AlSb in F-43m, -3.6% biaxial strain in the (001) plane; PBEsol; lowest optical phonon at the zone centre (negative if imaginary) 320.9 cm⁻¹; mean lattice thermal conductivity at 300 K 35.51 W/(m K); lattice thermal conductivity across the c axis at 300 K 33.73 W/(m K); mean lattice thermal conductivity at 300 K with a single isotope of each element 36.33 W/(m K) [measured: unstrained AlSb (F-43m): thermal conductivity = 56 W/(m K) (300 K); unstrained AlSb (zincblende, F-43m): thermal conductivity = 56 W/(m K) (300 K)]
antiperovskite Sc3InN in Pm-3m; optB88-vdW; lowest optical phonon at the zone centre (negative if imaginary) 147.5 cm⁻¹